PET-OMAD-S (machine-learned potential) run on ordered Sn₀.₃₇₅Ge₀.₃₇₅Si₀.₂₅ [P3m1, No. 156] (remark: without LO-TO splitting) finished: highest optical phonon frequency at Γ = 364 1/cm
PBE run on ordered Al₀.₅In₁.₅O₃ [R3, No. 146], biaxially strained by -3% in the (101̄0) plane, cell otherwise fixed (remark: doubtful) finished: hole effective mass mh* harmonically averaged over directions = 2.093 m_0, strain energy = 26.96 meV per atom
HSE06 run on Cu2HgSiS4 [I-4], on the lattice of Cu2HgSiSe4 (remark: doubtful: the step to a band edge, which was taken from another method's bands, may not hold here) finished: calculated Eg (direct) = 1.351 eV
PBEsol run on Fe₆CoPt [P4/mmm, No. 123] finished: length of lattice vector a = 4.045 Å, c-axis lattice parameter = 5.758 Å, crystallographic density Dx = 10.38 g/cm3, nearest-neighbor distance averaged over all atoms = 2.461 Å, shortest bond length from Fe to its first coordination sphere = 2.438 Å, first-shell Fe bond distance (max.) = 3.035 Å
PBEsol run on BaSnHf₂O₆ [P4/mmm, No. 123], under an applied pressure of 2 GPa finished: length of lattice vector a = 4.127 Å, c-axis lattice parameter = 8.248 Å, crystallographic density Dx = 8.383 g/cm3, nearest-neighbor distance averaged over all atoms = 2.227 Å, Ba-site bond length averaged over the 12 nearest neighbours = 2.925 Å
PBEsol+U run on NiO₈Cl₂, 2D sheet, +1% in-plane biaxial strain finished: electron affinity (EA) = 4.74 eV
rigid-ion Morse (force field) run on ZrSiO₄ [F4̄3m, No. 216] finished: G_Hill = 18.09 GPa, modulus of elasticity (Hill average) = 51.37 GPa, elastic modulus C11 = 118.1 GPa, elastic modulus C12 = 100.3 GPa, elastic modulus C44 = 28.97 GPa, Poisson's ratio (Hill) = 0.419 [experiment: ZrSiO4 (phase not stated): Poisson's ratio 0.25 (298 K); ZrSiO4 (zircon, I41/amd): shear modulus 98.5 GPa (293 K, resonant ultrasound spectroscopy), Young's modulus 195 GPa (298 K)]
PBEsol run on NiCo2S4 [Fd-3m], +3% uniaxial strain along [001] finished: V/N = 14.1 Å3/atom
r2SCAN run on 8H-ZnS [P6₃mc, No. 186], uniaxial strain ∥ [0001]: -1% finished: V/N = 19.4 Å3/atom [experiment: unstrained ZnS (8-layer polytype, P63mc): volume 19.71 Å³/atom (diffraction)]
PBE run on Ti₃NbN₄ [P4/mmm, No. 123] finished: calculated energy gap = 0.00 eV
LAK run on ordered Na₀.₅Li₀.₅Cl₀.₅Br₀.₅ [R3m, No. 160], under an applied pressure of 1.5 GPa finished: calculated Eg (direct) = 5.883 eV
HSE06+D3(BJ) run on La₂TaSbO₈ [Cm, No. 8], ε_biax = +2% in the (010) plane finished: calculated Eg (direct) = 5.093 eV
PBEsol run on CsH2PO4 [P21/m] finished: relative permittivity εr (electronic contribution, averaged over directions) = 2.452, static refractive index n(0) averaged over directions = 1.566 [experiment: refractive index 1.524 (at 589 nm, greatest principal value, optical microscopy)]
PBEsol run on LiFe₂Tl [P6₃/mmc, No. 194] finished: E_form = 0.43 eV per atom
HSE06@PBE run on Pb₂LaTaO₆ [Pmm2, No. 25], under an applied pressure of 1.5 GPa finished: calculated Eg (direct) = 3.165 eV
r2SCAN run on KAsTe₂ [P4/mbm, No. 127] finished: calculated energy gap = 0.00 eV
LAK run on SnO2 [P42/nmc] finished: calculated Eg (direct) = 1.958 eV [experiment: SnO2 (P42/mnm): band gap 3.6 eV (300 K, optical)]
revPBE run on As₂Te₂Se, 2D sheet finished: IP = 4.81 eV
HSE06@PBE run on GaAl₂As₃ [I4̄m2, No. 119], biaxially strained by +2% in the (001) plane, cell otherwise fixed finished: calculated energy gap = 1.43 eV
PBEsol run on antifluorite Na2Se [Fm-3m], -2% uniaxial strain along [001] finished: V/N = 25.6 Å3/atom [experiment: unstrained Na2Se (Fm-3m): volume 26.31 Å³/atom (diffraction)]
PBEsol run on ordered BiSbSe₀.₅Te₂.₅, 2D sheet finished: length of lattice vector a = 4.241 Å, unit-cell parameter b = 7.356 Å, nearest-neighbor distance averaged over all atoms = 3.000 Å, vertical height h between the lowest and highest atoms = 7.460 Å, shortest bond length from Se to its first coordination sphere = 3.032 Å, first-shell Se bond distance (max.) = 3.096 Å
PW91 run on Au4NF [P-43m], at 2.5 GPa (remark: without LO-TO splitting) finished: highest optical phonon frequency at Γ = 651 1/cm
SevenNet-l3i5 (machine-learned potential) run on AgInPCl [P6̄m2, No. 187], under an applied pressure of 4 GPa finished: V/N = 24.8 Å3/atom
r2SCAN run on MnFe₃Co₂Ni₂ [Fmmm, No. 69] (remark: doubtful: it includes the strain energy of another functional's geometry) finished: E_form = -0.14 eV per atom